{"formula": "TiW2CoB3", "sg": "Cmcm", "case": "(041)-oriented surface, spin polarisation off", "xc": "r2SCAN meta-GGA", "surface energy per unit area [J/m^2]": 3.6}
{"formula": "ScPdGe", "sg": "P-62m", "xc": "the RPA on formation and cohesion (on r2SCAN's orbitals)", "formation energy in the random phase approximation [eV atom⁻¹]": -0.96, "RPA cohesive energy [eV atom⁻¹]": 4.75}
{"formula": "LiGaSiSe4", "sg": "I222", "xc": "HSEsol", "volume [Å³ per atom]": 25}
{"formula": "MnTiO4", "sg": "Pmn21", "xc": "r2SCAN meta-GGA", "maximum local magnetic moment [μB]": 2.46, "volume magnetization μ0M [T]": 0.00, "energy by which FM order is favored over the best competing order [meV per magnetic atom]": -30.3}
{"formula": "Rb7Li5Cd3Mn2Fe2Se14", "sg": "C2", "xc": "r2SCAN+rVV10", "maximum local magnetic moment [μB]": 4.16, "volume magnetization μ0M [T]": 0.00, "energy by which FM order is favored over the best competing order [meV per magnetic atom]": -260}
{"formula": "Ag2HfIrO5", "sg": "P1", "xc": "r2SCAN meta-GGA", "remark": "the magnetic order is undecided", "maximum local magnetic moment [μB]": 0.53, "volume magnetization μ0M [T]": 0.05, "abs(P(EF)) [%]": 11, "energy by which FM order is favored over the best competing order [meV per magnetic atom]": 0.0}
{"formula": "GaSnTaS5", "sg": "P-1", "xc": "r2SCAN+rVV10", "volume [Å³ per atom]": 22}
{"formula": "Ti2GaSi", "sg": "P4/mbm", "case": "spin polarisation off", "xc": "r2SCAN meta-GGA", "volume [Å³ per atom]": 16}
{"formula": "BeSiN2 (beryllium silicon nitride)", "sg": "Pmc21", "xc": "r2SCAN meta-GGA", "volume [Å³ per atom]": 8, "measured": "BeSiN2 (Pna21): volume = 8.36 Å³/atom (diffraction)"}
{"formula": "Sr2GeO4 (strontium orthogermanate)", "sg": "P21/c", "xc": "r2SCAN meta-GGA", "incompressibility [GPa]": 88}
{"formula": "SiTeS", "sg": "Cc", "xc": "HSE06 hybrid DFT", "theoretical minimum direct energy gap [eV]": 2.83}
{"formula": "AlNbIrTe5", "sg": "Pnma", "xc": "r2SCAN+rVV10", "crystal density [g cm⁻³]": 7.33, "signed distance to the hull of all other phases (positive above) [meV per atom]": 33, "atomisation energy per atom [eV atom⁻¹]": 4.30, "D(EF) [per eV per atom]": 0.22}
{"formula": "CuNi2PtO5", "sg": "P-1", "xc": "r2SCAN+U", "total magnetic moment per atom [Bohr magnetons per atom]": 0.0}
{"formula": "Na2Be2Ni7ScAl12O36", "sg": "Pm", "xc": "r2SCAN meta-GGA", "volume [Å³ per atom]": 9}
{"formula": "MoH2F8", "sg": "P21", "xc": "r2SCAN+rVV10", "ΔHf [eV atom⁻¹]": -2.3}
{"formula": "SrPb2SnTeSe3", "sg": "Pmmm", "xc": "r2SCAN with spin-orbit coupling", "signed inversion gap at the r2SCAN level (positive if normal, negative if inverted) [eV]": -0.56}